{"compound": "C4 Cr1 Ti2 V1", "space_group": "C2/m, #12", "method": "r²SCAN", "mean atomic volume [Å3/atom]": 9.3}
{"compound": "Co2 Ge2 Sm1", "space_group": "I4/mmm, #139", "system": "-2.4% biaxial strain in the (001) plane", "method": "GGA-PBEsol", "net magnetic moment μ [μB per atom]": 1.16}
{"compound": "γ-Ge3N4", "method": "MACE-MPA-0 (machine-learned potential)", "energy relative to the P63/m phase [meV atom⁻¹]": 130.3}
{"compound": "C", "space_group": "Fd-3m", "system": "at 3 GPa", "method": "LDA", "mean atomic volume [Å3/atom]": 5.5, "experiment": "C (Fd-3m) at ambient pressure: volume 5.67 Å³/atom (323 K, diffraction)"}
{"compound": "Ag4 Fe12 Mg12 Nd1", "space_group": "R3m, #160", "method": "GGA-PBE", "a-axis length [Å]": 13.95, "unit cell dimension c [Å]": 8.591}
{"compound": "Nb5C6", "space_group": "P63/mcm", "method": "MACE-MPA-0 (machine-learned potential)", "frequency of the lowest Γ-point optical mode (negative values denote imaginary frequencies) [cm^-1]": 106.5}
{"compound": "Ge3 Si2 Sn1", "space_group": "Imm2, #44", "system": "+2.4% biaxial strain in the (001) plane", "method": "HSE", "calculated minimum direct band gap [eV]": 1.110}
{"compound": "ordered W0.5Mo0.5SSe", "space_group": "P3m1, #156", "system": "+0.75% biaxial strain in the (0001) plane", "method": "PBE+D3(BJ)", "mh* (harmonic average over directions) [m₀]": 0.765, "strain energy [meV atom⁻¹]": 1.481, "mean biaxial stress (tension positive) [GPa]": 1.882}